Calculated properties

When TlCu2O2 (#74) is calculated with r2SCAN meta-GGA, the calculated direct band gap is 1.06 eV and the calculated E_gap with SO coupling is 0.87 eV.
We ran HSE06 hybrid DFT on MnGa2Se4 (manganese selenogallate) (#111) and found that its calculated direct band gap is 1.89 eV. Measurements on MnGa2Se4 (defective chalcopyrite, I-4) find a band gap of 2.67 eV (single crystal, 0 K, temperature-dependent optical absorption).
When ZnO (I4cm) is calculated with HSE06 hybrid DFT, the calculated direct band gap is 2.66 eV and the calculated E_gap with SO coupling is 2.65 eV. In the lab, ZnO (phase not stated) shows a band gap of 3.35 eV (bulk literature value). In the lab, ZnO (wurtzite, P63mc) shows a band gap of 3.2 eV.
When K2Pd3NpS6 (#69) is calculated with r2SCAN meta-GGA, the calculated direct band gap is 0.93 eV and the calculated E_gap with SO coupling is 0.87 eV.